Calculated properties

Task: estimate the r²SCAN result for monoclinic InNaRb$_2$I$_4$ (space group P2/m) (-0.75% biaxial strain parallel to (100)).
Answer: volume per atom 44.2 Å^3/atom

Q: What does r²SCAN give for monoclinic MgCaPO$_4$F (space group C2/c) (shear strain of +2.25% between the [100] and [010] directions)?
A: The elastic strain energy is 0.755 meV atom⁻¹ and the τ$_{shear}$ is 1.013 GPa.

Task: estimate the r²SCAN result for tetragonal ordered Mo$_{2.5}$W$_{0.5}$Co (space group P$\bar{4}$m2).
Answer: ρ 11.17 g/cm3, nearest-neighbor distance averaged over all atoms 2.509 angstrom, cell parameter a 4.867 angstrom, length of lattice vector c 4.905 angstrom, Mo–neighbour distance averaged over the 14 closest atoms 2.836 angstrom and W–neighbour distance averaged over the 14 closest atoms 2.833 angstrom

Task: estimate the DFT-LDA result for trigonal ordered Sn$_{0.5}$Ge$_{1.5}$C (space group P3m1) (-0.8% biaxial strain parallel to (0001)).
Answer: density of states within about 0.2 eV of the Fermi energy 0.144 states/eV per atom

Task: estimate the AM05 result for trigonal CV$_2$ (space group P$\bar{3}$m1) (+3% uniaxial deformation along [0001]).
Answer: volume per atom 10.8 Å^3/atom
As measured, unstrained CV2 (Pbcn) has a volume of 10.99 Å³/atom (diffraction).

Task: estimate the PET-OMat-S (machine-learned potential) result for tetragonal PdRb$_2$H$_2$ (space group I4/mmm).
Answer: volume per atom 24.5 Å^3/atom

Q: What does PET-OMat-S (machine-learned potential) give for Ni2CuAl2 (space group P3m1)?
A: The ΔE$_f$ is -0.37 eV/atom.

Task: estimate the WC result for tetragonal Al$_5$Zn$_3$Sr$_2$ (space group P$\bar{4}$m2).
Answer: ΔE$_f$ -0.26 eV/atom

Task: estimate the PBEsol+SOC result for rhombohedral SnNiO$_3$ (space group R$\bar{3}$).
Answer: magnetic moment per atom 0.40 μ_B/atom

Task: estimate the r²SCAN result for rhombohedral SnSc$_2$MgO$_6$ (space group R3) (at 12 GPa).
Answer: volume per atom 10.8 Å^3/atom

Task: estimate the r²SCAN result for cubic Co$_8$N (space group Fm$\bar{3}$m) (shear strain of +1.5% between the [001] and [110] directions) (remark: without LO-TO splitting).
Answer: top zone-centre optical mode 513 cm-1

Q: What does r²SCAN give for rhombohedral LaC$_3$O$_6$H$_3$ (space group R3m)?
A: The volume per atom is 10.7 Å^3/atom.